First-principles data

compound & symmetry & case & theory & result & measured \\
\hline
spinel LiNi2O4 & - & - & r2SCAN & spin polarisation of the current, negative for the minority spin 0.0 % & - \\
CCsO4Pb & P1 & - & r2SCAN & magnetic moment 0.0 μB per atom & - \\
FeNiSi2 & P21 & - & r2SCAN & volume 11 Å³ per atom & - \\
CrCuF6 & P2/c & - & r²SCAN+U & calculated least direct gap 0.54 eV & - \\
CFKO2 & Pna21 & - & PBE0 & formation energy -1.9 eV per atom & - \\
TaMnFe2 & Fm-3m & - & r2SCAN & density 11.06 g/cm³; cohesive energy 5.09 eV/atom; states at Fermi level 0.697 per eV per atom & - \\
CsHgI3 & P21/c & - & r²SCAN+rVV10 & bulk modulus 11 GPa & - \\
Ac2CuFeO6 & R-3 & - & r2SCAN & density 9.09 g/cm³; energy above competing phases -35 meV/atom; cohesive energy 5.83 eV/atom; states at Fermi level 0.05 per eV per atom & - \\
Li2Fe3SbO8 & Cm & - & HSE06 & volume 11 Å³ per atom & - \\
cubic perovskite CsHgF3 & Pm-3m & - & HSE06 & calculated band gap 2.4 eV & - \\
GdH3 & P63/mmc & - & r2SCAN & density 6.63 g/cm³; energy above competing phases 7 meV/atom; cohesive energy 3.42 eV/atom; states at Fermi level 0.01 per eV per atom & GdH3 (P-3c1): density 6.57 g/cm³ \\
KNaPt4Si2 & P4/mmm & no spin & r2SCAN & formation energy -0.4 eV per atom & - \\
InPaPt2 & P63/mmc & - & r2SCAN & formation energy -0.9 eV per atom & - \\
CsI3Mn & P63/mmc & - & PBEsol+DMFT at 600 K & magnetic ions' share of the states at the poorer edge of that gap 28 % & - \\
Br2CdGeSe & Cmcm & - & r²SCAN+rVV10 & formation energy -0.6 eV per atom & - \\
BaNaNbO6Ti & R3m & - & r2SCAN & calculated band gap 2.6 eV & - \\
F6PdRh & R-3 & - & r2SCAN & bulk modulus 55 GPa & - \\
Bi2GaO6Sc & Pm & - & r²SCAN+rVV10 & density 7.61 g/cm³; energy above competing phases 43 meV/atom; cohesive energy 5.06 eV/atom & - \\
ClKO4 & F-43m & - & HSE06 & formation energy -0.6 eV per atom & ClKO4 (Pnma): formation enthalpy -432.8 kJ/mol (298.15 K, evaluated thermochemical table) \\
CaH2O2 & Pnma & - & PBE & volume 12 Å³ per atom & CaH2O2 (P-3m1): volume 10.96 Å³/atom (diffraction) \\
TlI-type BrTl & - & - & vdW-DF-cx & magnetic moment 0.0 μB per atom & - \\
F14K4Sb2Sn & P-1 & - & DD-r²SCANH with spin-orbit coupling & calculated band gap 8.4 eV & - \\
NaNi2O6Te & C2 & - & r2SCAN & density 4.69 g/cm³; energy above competing phases 13 meV/atom; cohesive energy 4.25 eV/atom & - \\
AsP3Re4 & R3 & - & r2SCAN & magnetic moment 0.0 μB per atom & - \\